| Compound | Symmetry | experiment | Theory | Result |
|---|---|---|---|---|
| CdK₆O₄ | P6₃mc | - | r2SCAN | Vzz(Cd) -1.25 ×10²¹ V/m²; asymmetry parameter of the electric field gradient at Cd 0.00 |
| β-CsBiS2 | P21/c | - | r2SCAN+rVV10 shifted to the HSE06 gap | principal refractive index at 589 nm (16° from a) 2.45; b-axis refractive index at 589 nm 2.69; n(589 nm) at 27° from c 2.79 |
| FeSrB | P4/nmm | - | r2SCAN+rVV10 | number of electrons in occupied 3d states per Fe atom 6.9; EF-referenced center of mass of the occupied Fe 3d partial DOS -2.42 eV; number of electrons in occupied 2p states per B atom 2.8; EF-referenced center of mass of the occupied B 2p partial DOS -3.19 eV |
| InAuLa₂Te₅ | Cmc2₁ | - | r2SCAN+rVV10 | effective mass of electrons 0.29 m_0 |
| Co₂VPaH₆ | R3̄m | - | r2SCAN | 6d-projected local density of states at the Fermi level per eV per protactinium atom 0.12; 5f-projected local density of states at the Fermi level per eV per protactinium atom 1.01; 3d-projected local density of states at the Fermi level per eV per vanadium atom 0.53; 3d-projected local density of states at the Fermi level per eV per cobalt atom 0.15; 1s-projected local density of states at the Fermi level per eV per hydrogen atom 0.008 |
| Pt₅Nb₄Ge₅ | I4̄ | - | r2SCAN | number of electrons in occupied 4p states per Ge atom 3.0; centroid of the occupied Ge 4p PDOS (E_VBM = 0) -2.79 eV |
| BiK₃Cl₆ | P2₁/c | - | r2SCAN+rVV10 | average volume per atom 31 Å³/atom |
| Ir₃Si₅ | P2₁/c | - | r2SCAN shifted to the HSE06 gap | calculated absorption onset relative to the band gap 0.16 eV; optical absorption edge at 10 μm⁻¹ (direct transitions only) 2.08 eV; α at 589 nm (direct transitions only) 12 per μm; ideal PCE at 0.5 μm absorber thickness (direct transitions only) 27.2 % |
| ScZnSr₂O₅ | Cmc2₁ | - | HSE06 | calculated Eg 0.0 eV |
| ordered Hf₀.₅Zr₀.₅Pd₃ | P6₃/mmc | - | r2SCAN | electronic density of states N(EF) with SO coupling 0.17 per eV per atom |
| SrSiH | R-3m | - | r2SCAN | Re(ε) at 633 nm 8.3; dielectric loss factor ε″ at 633 nm wavelength 6.7 |
| ordered Ba₀.₅Sr₀.₅MoO₄ | I4̄m2 | Ba0.5Sr0.5MoO4 (alloy, I41/a): band gap = 4.71 eV (nanostructure, UV-visible absorption) | HSE06 | calculated Eg 5.4 eV |